Simulation summary

* monoclinic ordered Ga<sub>0.5</sub>In<sub>0.5</sub>P<sub>0.75</sub>As<sub>0.25</sub> in Cc: GW (G0W0 from PBE) computed band gap 1.20 eV
* monoclinic zirconium platinum silicide Zr<sub>3</sub>Pt<sub>2</sub>Si<sub>4</sub> in C2/m, under biaxial strain of +1.5% in the (010) plane: HSE computed band gap 0.00 eV
* cubic Ti-Mn-Fe compound TiMnFe<sub>4</sub> in F-43m: rSCAN (remark: doubtful) computed band gap 0.00 eV
* orthorhombic silver copper sulfide AgCuS in Pnma: GGA-PBEsol computed band gap 0.36 eV; vs experiment: AgCuS (room-temperature orthorhombic (beta), Cmc21): band gap = 1.25 eV (powder, 300 K, diffuse reflectance)
* CaSiF6 in R-3, -2% uniaxial strain along [0001]: HSE computed band gap 9.82 eV
* rhombohedral ordered Hg<sub>0.2</sub>Zn<sub>0.8</sub>S<sub>0.4</sub>Se<sub>0.6</sub> in R3m, (10-10) in-plane biaxial strain of -2.4%, no out-of-plane cell relaxation: HSE computed band gap 1.97 eV
* orthorhombic LiCuZnHfS<sub>4</sub> in P222, +1% uniaxial deformation along [010]: AM05 computed band gap 1.36 eV
* orthorhombic lead magnesium selenide PbMgSe<sub>2</sub> in Pmmn: r²SCAN+rVV10 computed band gap 1.23 eV
* Na4K2I5Cl in C2/m: HSE12 computed band gap 4.82 eV
* orthorhombic RuW<sub>3</sub>Ni<sub>2</sub>Cu<sub>2</sub>Al<sub>8</sub> in Fmmm: HSE computed band gap 0.00 eV
* orthorhombic C<sub>2</sub>Cl<sub>4</sub>N<sub>3</sub>P in Cmcm: DD-RSH-CAM computed band gap 7.33 eV
* tetragonal strontium tungsten oxide SrWO<sub>4</sub> in I4<sub>1</sub>/amd, at the lattice parameters of BaWO<sub>4</sub>: HSE computed band gap 6.14 eV